Simulation summary

[r²SCAN] SiGe4 (R-3m): computed smallest direct gap = 0.523 eV; vs expt.: Si0.2Ge0.8 (hexagonal (lonsdaleite, 2H) random alloy, P63/mmc): band gap 0.57 eV (nanostructure, 4 K, photoluminescence)
[rVV10] C₁₂H₁₂F₄CuN₂ (P1̄, #2) (remark: doubtful: two programs disagree under rVV10): largest spin moment on one atom = 0.681 μB
[HSE06] VNb₃As₄Te₄ (C2, #5), at a pressure of 6 GPa: largest spin moment on one atom = 2.158 μB
[r²SCAN] AlCuSiTe₄ (I4̄, #82): shear modulus (Hill average) = 21.75 GPa, Young's modulus (Hill average) = 54.26 GPa, elastic constant C11 = 55.70 GPa, elastic constant C12 = 18.18 GPa, elastic constant C13 = 30.42 GPa